Calculated properties

PBr5 (space group Pmmn) was studied in r2SCAN+rVV10, where its E_form equals -0.34 eV atom⁻¹. Experimentally, PBr5 (Pbcm) has a formation enthalpy of -276 kJ/mol (298 K, relative to white phosphorus). Within DFT (r2SCAN), In3WO6 (space group P-1) is found to have a computed minimum direct energy gap of 1.76 eV. Within r2SCAN+U, the strontium cobalt oxide Sr3Co2O6 (space group R-3c) is found to have a net magnetization of 0.00 μ_B/atom. In experiments on it, the saturation moment per atom is 0.4091 μB (powder, in a saturating field, SQUID magnetometry). Within r2SCAN+rVV10, the zinc tin selenide ZnSnSe2 (space group Pnma) is found to have a volume per atom of 25.2 Å^3/atom. NiSi2O5 (space group P1) was studied in r2SCAN+U, where its E_form equals -2.54 eV atom⁻¹. Within DFT (r2SCAN), the cobalt hafnium niobium nitride Co2Hf2NbN5 (space group R-3m) is found to have an E_form of -0.99 eV atom⁻¹. Within G0W0@r2SCAN, with spin-orbit coupling where it matters, averaged at 300 K, over all directions, GeSe (space group Pmn2_1) (start: r²SCAN, carriers: electrons) is found to have a ⟨m_e*⟩ (G₀W₀) of 0.25 m_0. Within r2SCAN+rVV10, the titanium aluminum phosphide Ti3AlP4 (space group P6_3/mmc) is found to have a ρ of 3.88 g/cm^3, a decomposition energy (negative if stable) of 216 meV per atom, a crystal binding energy relative to isolated atoms of 5.05 eV atom⁻¹ and a density of states at the Fermi energy of 0.34 per eV per atom.